Calculated properties

[DFT (r2SCAN)] Sc2Co9Ga [P4/mmm]: E_f = -0.06 eV/atom
[DFT (PBEsol)] rhombohedral HfSeBr2 [R3m] (remark: doubtful: it relaxed to a cell whose proportions differ from the given one's by over 8%): volume = 28.6 A^3/atom
[DFT (r2SCAN)] Pt4Ni5 [I4/mmm], +1.6% biaxial strain in the (001) plane, other dimensions held: density of electronic states g(E) within roughly 0.2 eV on either side of the Fermi level = 1.197 states/eV per atom, spin polarization near the Fermi level = -72.36 %, maximum site-projected spin moment = 0.947 μ_B
[MS1] trigonal GaAl5P5Sb [P3m1], with the lattice vectors of GaAl5P5As: calculated E_g^dir = 0.720 eV
[MACE-MPA-0 (machine-learned potential)] triclinic Pb4Cu4TeSSe4 [P-1], biaxially strained by -1.2% in the (100) plane: volume = 24.3 A^3/atom
[DFT (LDA)] tetragonal HoSe [I4/mmm], uniaxial strain ε = +2% along [100]: magnetic moment = 0.00 μB per atom
[DFT (PBEsol)] post-perovskite CaPtO3, sheared by +1.5% between the [100] and [010] axes (remark: doubtful: the differences between the cells may be largely numerical noise or rounding): average electron effective mass = 1.03 m0
[SevenNet-l3i5 (machine-learned potential)] trigonal CrMo2Si2C5 [P3m1] (remark: doubtful: it relaxed to a cell whose proportions differ from the given one's by over 8%): volume = 11.4 A^3/atom
[DFT (r2SCAN)] rhombohedral SbInF6 [R-3]: volume = 16.0 A^3/atom
[DFT (r2SCAN)] monoclinic C5H14ClN3 [P21/c], at a pressure of 2 GPa: calculated bandgap energy = 4.85 eV
[hybrid DFT (HSE06)] orthorhombic Ti2FeIr2PdZnGa [I212121], uniaxial strain ε = +1.2% along [100]: density of electronic states g(E) within roughly 0.4 eV on either side of the Fermi level = 0.334 states/eV per atom, spin polarization near the Fermi level = 9.16 %, maximum site-projected spin moment = 2.666 μ_B
[LDA+U] orthorhombic CuO2 [Cmcm]: density of electronic states g(E) within roughly 0.2 eV on either side of the Fermi level = 0.950 states/eV per atom
[DFT (r2SCAN)] rhombohedral AgCu2Sn4 [R-3m]: E_f = 0.07 eV/atom
[DFT (r2SCAN)] tetragonal Mg3BN3 [P4/mmm], biaxially strained by -2% in the (001) plane: volume = 10.3 A^3/atom [experiment: unstrained Mg3BN3 (P63/mmc): volume 12.46 Å³/atom (diffraction)]
[HSE06+BSE] rhombohedral Cs3MoO3H3 [R3], +2% [1-100] uniaxial strain, lateral dimensions fixed: electron–hole binding energy of the lowest direct excitonic state = 1.801 eV, energy of the first bright exciton = 2.727 eV
[HSE06+D3(BJ)] triclinic C10H4Cl5NO2S [P-1], uniaxial strain ε = -1% along [001]: calculated E_g^dir = 3.342 eV, E_strained − E_unstrained = 0.003 meV per atom, uniaxial stress (tension positive) = -0.112 GPa